DFT results

compound; symmetry; system; theory; remark; result; measured
GeSi2O6; C222, no. 21; under 9 GPa; PBEsol; -; "cell parameter a 5.064 angstrom; cell length b 8.590 angstrom; crystal density 3.016 g/cc; mean NN distance 1.619 angstrom; minimum first-shell distance around Si 1.598 angstrom; distance from Si to its farthest first-shell neighbor 1.611 angstrom"; -
TiSiO4; C2221, no. 20; in the GeSiO4 lattice; RPBE; -; harmonic mean of the directional hole effective masses 3.106 m_e; -
ordered Mg0.2Zn0.8O; R3m, no. 160; -; HSE06; -; calculated VBM–CBM gap 2.71 eV; Mg0.2Zn0.8O (wurtzite, P63mc): band gap = 3.58 eV (film, 300 K, UV-Vis transmittance and reflectance)
SnO2; P42/nmc; on the lattice of ZrO2; PET-OMat-S (machine-learned potential); without LO-TO splitting; highest Γ-point phonon frequency 678 cm^-1; unstrained SnO2 (rutile, P42/mnm): highest zone-centre phonon = 779.2 cm⁻¹ (powder, Raman)
MnFeNi6; P4/mmm, no. 123; (001) in-plane biaxial strain of +0.8%; MACE-MPA-0 (machine-learned potential); -; "elastic strain energy 1.268 meV atom⁻¹; average in-plane stress (tensile positive) 2.200 GPa"; -
ordered AlAs0.5Sb0.5; P3m1, no. 156; -; PET-OMat-S+D3(BJ) (machine-learned potential); -; E_f -0.20 eV atom⁻¹; -
Cd2Zr2P3Cl3; C2/m, no. 12; [001] axis strained uniaxially by +3%; PBE+D3(BJ); -; "distance from P to its farthest first-shell neighbor 2.705 angstrom; mean transverse normal strain -1.292 %"; -
Ti2N2O; Cmc21, no. 36; [100] axis strained uniaxially by -1%; LDA+U; doubtful: the k-points may have missed a band edge, or a crossing of bands; electron effective mass m* 0.86 m_e; -
ordered Hf0.5Ti0.5Se2; P-3m1, no. 164; -; optB88-vdW; doubtful: it includes the strain energy of another functional's geometry; E_f -1.25 eV atom⁻¹; -
HfPtS2Se2; P3m1; -; HSE06@PBE; -; calculated VBM–CBM gap 0.95 eV; -
Pb2HfTiO6; I4mm, no. 107; -; GLLB-SC; -; calculated lowest direct band-gap energy E_dir 4.323 eV; -
WMoRu6; P-6m2; -4.5% biaxial strain in the (11-20) plane, other dimensions held; PBE; -; "mean density of states in a window of roughly ±0.2 eV centred on E_F 0.915 states/eV per atom; elastic strain energy 150.3 meV atom⁻¹; average in-plane stress (tensile positive) -41.76 GPa"; -
BaAl2HfO6; P4/mmm, no. 123; under 5 GPa; revTPSS; -; cell volume per atom 10.2 Å³ per atom; -
pre-perovskite PbTiO3; I4/m; -; PBE; -; cell volume per atom 15.3 Å³ per atom; volume = 14.65 Å³/atom (293 K, diffraction)
Ca3ZnO4; P4/mmm, no. 123; -; r2SCAN+rVV10; -; calculated lowest direct band-gap energy E_dir 3.309 eV; -
PbHgSTe; R3m, no. 160; -; MACE-MPA-0 (machine-learned potential); -; lowest zone-center optical phonon frequency (negative if imaginary) 10.17 cm^-1; -